First-principles data

BiCo2GaO5 (Pca2_1) was studied in PET-OMat, harmonic, on a structure that the potential relaxed and DFT didn't, where its minimum optical mode frequency at Γ from a machine-learning force field (MLFF, imaginary modes negative) equals 29 cm^-1, its highest zone-centre mode wavenumber from an ML force field neglecting LO/TO splitting equals 707 cm^-1, its MLIP-predicted frequency of the softest cell-doubling mode (negative for an unstable mode) equals 17 cm^-1, its largest imaginary phonon frequency from a machine-learning potential (given as negative, 0 if none) equals 0 cm^-1, its maximum phonon frequency (machine-learning potential) equals 707 cm^-1 and its mean phonon frequency ⟨ω⟩ (MLIP) equals 298 cm^-1.

La4NiZr2N7 (Immm) was studied in DFT (r2SCAN), where its bulk modulus K equals 121 GPa.

Within DFT (r2SCAN), a (0001) slab of NaAl(CO3)2 (R-3) is found to have an IP of 4.98 eV.

Pa2GaAs (Cmcm) was studied in DFT (r2SCAN) (remark: the magnetic order is undecided), where its max. atomic moment equals 0.26 Bohr magnetons, its saturation magnetic polarisation Js equals 0.00 T, its abs((N_↑ − N_↓)/(N_↑ + N_↓)) at EF equals 0.00 % and its min(E_non-FM) − EFM equals -1 meV per magnetic atom.

Within DFT (r2SCAN), Ta2Os3IrAl2 (Pn-3m) is found to have a magnetic moment per atom of 0.09 μ_B/atom.

Within DFT (r2SCAN), Ca2CuTaO6 (P21/c) is found to have a magnetic moment per atom of 0.00 μ_B/atom.

TiNi2Si2Bi (Pmmm) was studied in DFT (r2SCAN) (remark: the magnetic order is undecided), where its max. atomic moment equals 0.14 Bohr magnetons, its saturation magnetic polarisation Js equals 0.03 T, its abs((N_↑ − N_↓)/(N_↑ + N_↓)) at EF equals 13 % and its min(E_non-FM) − EFM equals 1 meV per magnetic atom.

Mg2AlNbO6 (R3) was studied in DFT (r2SCAN), where its cell volume per atom equals 10.1 Å3/atom.

AlSiTe3 (P-31m) was studied in DFT (r2SCAN), where its cell volume per atom equals 30.6 Å3/atom.

In the lab, PbSe (Fm-3m) shows a shear modulus of 25.4 GPa and a Young's modulus of 65.2 GPa (300 K, from measured sound speeds, ultrasonic pulse-echo). Within r2SCAN+rVV10, clausthalite (lead(II) selenide) is found to have a G of 31 GPa and a Young's modulus E of 77 GPa.

Within DFT (r2SCAN), ScGa3O6 (Cm) is found to have an E_form of -2.51 eV per atom.

KNa2Tl5Co4W4O20 (P1) was studied in r2SCAN+U, where its ρ equals 6.67 g/cm^3 and its energy above the convex hull of competing phases equals 80 meV per atom.

CoGaSe3 (P2_1) was studied in r2SCAN+rVV10, where its max. atomic moment equals 2.33 Bohr magnetons, its saturation magnetic polarisation Js equals 0.00 T and its min(E_non-FM) − EFM equals -66 meV per magnetic atom.

BaMgVF6 (C2/c) was studied in r2SCAN+U, where its calculated VBM–CBM gap equals 3.14 eV.

Within DFT (r2SCAN), TaCo6Ni (P4/mmm) is found to have a bulk modulus K of 227 GPa.

Within DFT (r2SCAN), Sc2HfN (P3m1) (remark: the magnetic order is undecided) is found to have a magnetic moment per atom of 0.01 μ_B/atom.

Cu6ZnSn (Cmcm) was studied in DFT (r2SCAN), where its E_form equals -0.02 eV per atom.

Within DFT (r2SCAN), a (1 1 1) slab of η-carbide Nb3Cr3C (spin polarization neglected) is found to have a surface energy γ of 2.80 J/m².

In the lab, IrO2 (P42/mnm) shows a volume of 10.68 Å³/atom (diffraction). IrO2 (P42/mnm) was studied in DFT-PBEsol, where its cell volume per atom equals 10.5 Å3/atom.

Li3Fe(O2)3 (P6_322) was studied in hybrid DFT (HSE06), where its calculated smallest direct band-gap energy Eg,dir equals 2.40 eV and its ρ equals 2.95 g/cm^3.

NiHfS3 (P-31c) was studied in r2SCAN+rVV10, where its max. atomic moment equals 1.35 Bohr magnetons, its saturation magnetic polarisation Js equals 0.00 T and its min(E_non-FM) − EFM equals -124 meV per magnetic atom.

Within DFT (r2SCAN), Sc2Ge5 (P-4m2) is found to have a cell volume per atom of 19.1 Å3/atom.

Within DFT (r2SCAN), Ba2HfReN5 (Cmcm) is found to have a magnetic moment per atom of 0.00 μ_B/atom.

Within DFT (r2SCAN), CaMn3O4 (Pmn2_1) is found to have an energy above the convex hull of competing phases of 48 meV per atom.